Simulation summary

We ran EV93 on CuMg2AlTe4 (I-42m) and found that its average electronic part of the relative permittivity is 6.675 and its polarization-averaged long-wavelength refractive index is 2.584. When Ta4NbWC3 (P3m1) is calculated with MACE-MPA-0 (machine-learned potential) (remark: without LO-TO splitting), the maximum zone-center phonon frequency (no LO-TO splitting) is 576 1/cm. When NaCaLaF6 (P3) ((0001) in-plane biaxial strain of -3%) is calculated with vdW-DF3-opt1, the computed band gap is 7.29 eV. When MoBr6 (R-3) is calculated with r²SCAN+rVV10, the volume is 28.5 A^3/atom. We ran DFT (LDA) on ordered Ba0.5Ca0.5CuGa (P-3m1) and found that its computed band gap is 0.00 eV. When Mg2Hg4Se5S (Cm) ((100) in-plane biaxial strain of -0.75%) is calculated with ωB97X, the computed band gap is 5.38 eV. When PbGe3 (R-3m) is calculated with DFT (r2SCAN), the lowest zone-centre optic mode frequency (negative when imaginary) is 26.95 1/cm. When Li3AgAu2At6 (P31m) is calculated with DFT (PBEsol), the E_form is -0.57 eV atom⁻¹. We ran DFT (PBEsol) on Y6Al2O (Fm-3m) and found that its E_form is -0.86 eV atom⁻¹. We ran PBEsol+D3(BJ) on ordered Al0.5In0.5Te (P4/mmm) and found that its volume is 25.8 A^3/atom. We ran rSCAN on wurtzite CdO (P63mc) and found that its volume is 16.4 A^3/atom. As measured, CdO (Fm-3m) has a volume of 12.95 Å³/atom (diffraction). We ran DFT (r2SCAN) on KLiZnO2 (P3m1) and found that its lattice constant a is 3.349 Å, its unit-cell edge length c is 6.465 Å, its theoretical density is 3.792 g/cm³ and its mean nearest-neighbour (NN) spacing is 2.117 Å.